DFT results

| compound | symmetry | case | method | result | observed |
|---|---|---|---|---|---|
| Sr3GeN3 | R-3 | - | HSE06 hybrid DFT | formation energy -0.63 eV atom⁻¹ | - |
| Ca6SnO8 | Fm-3m | (311) surface | r2SCAN meta-GGA | surface energy 1.43 J/m2 | - |
| NaAg₄Ga₂ | P4₂/mnm, no. 136 | - | r2SCAN meta-GGA | mass per unit volume 7.34 g/cm³; decomposition energy ΔEd (compound minus competing phases) 54 meV/atom; crystal binding energy relative to isolated atoms 2.65 eV atom⁻¹; total density of states (TDOS) at EF 0.34 per eV per atom | - |
| GaAlBi₂ | R3m, no. 160 | - | HSE06+D3 | calculated band gap 0.00 eV | - |
| olivine-type CaYGaO4 | Pnma | - | r2SCAN, quasi-harmonic to first order | direction-averaged linear expansion coefficient αL(300 K) computed with the r2SCAN functional 6.3 10⁻⁶/K; mean linear CTE (300–1000 K, r2SCAN) 7.6 10⁻⁶/K; mode-averaged Grüneisen parameter at room temperature calculated with the r²SCAN functional 1.02; constant-volume thermal pressure coefficient at room temperature from the r2SCAN functional 2.36 MPa/K | - |
| sodium silicide (NaSi) | C2/c, no. 15 | - | r2SCAN+rVV10 | bulk modulus 24 GPa | bulk modulus = 24 GPa (powder, Murnaghan equation of state) |
| ZrInAl | I4₁/amd, no. 141 | - | r2SCAN meta-GGA | plasma frequency anisotropy ωp,mid/ωp,max along the principal axes 1; planar-surface αs 45 %; visible light transmittance of a film 10 nm thick 21 %; negative of the ratio of the real to the imaginary part of the permittivity at 633 nm 0.00; power reflection coefficient at 633 nm 52 %; ΔR between polarizations at 633 nm 1 points | - |
| VMnCoGa | F4̄3m, no. 216 | - | r2SCAN meta-GGA | bulk modulus 89 GPa | - |